r²SCAN predicts that LaAlSiO (P63mc, #186) (pressure: 2.5 GPa) has an orientationally averaged effective hole mass (harmonic average) of 0.656 m0. HSE06+D3 predicts that C6H6BFO2 (P21/c) (-1% biaxial strain in the (010) plane) has a distance from fluorine to the furthest atom in its first coordination sphere of 1.356 Å and a perpendicular strain ε_⊥ along the (010) normal of 0.383 %. HSE gives Sb2B3N5 (I-4m2) a calculated energy gap of 0.00 eV. RPA@r2SCAN predicts that zirconium digermanide (P6/mmm, #191) has a formation energy per atom of -0.06 eV atom⁻¹. GGA-PBEsol predicts that Ta2Mn4FeIr (Pm, #6) (remark: not the ground state) has a formation energy per atom of -0.10 eV atom⁻¹. rVV10 gives CB4Cl6O (R3m, #160) (pressure: 1 GPa) a lowest zone-centre optic mode frequency (negative when imaginary) of 36.10 cm^-1. GGA-PBEsol predicts that Cu3Au-type Pd3Sn has a volume of 15.7 Å^3/atom. Measurements on it find a volume of 15.71 Å³/atom (diffraction). GGA-PBEsol gives Pd4Al3Ga3 (Pm, #6) (Pm configuration, 50% heteroatomic pairs) a formation energy per atom of -0.67 eV atom⁻¹. rigid-ion Morse (force field) gives zinc germanate (R-3, #148) a lowest zone-centre optic mode frequency (negative when imaginary) of 68.19 cm^-1. SevenNet-0 (machine-learned potential) gives GaAlBSb3 (Cm, #8) a Debye characteristic temperature from elastic data of 211.9 K. MACE-MPA-0 (machine-learned potential) gives Ba3Ni2O6 (I4/mmm, #139) (under biaxial strain of -0.8% in the (100) plane) a volume of 15.8 Å^3/atom. r²SCAN predicts that Lu2NO (Fd-3m) has an average DOS within approximately ±0.4 eV of the Fermi level of 0.220 states/eV per atom and a relative energy E_rel (reference: R-3m ordering) of 0.413 meV per atom.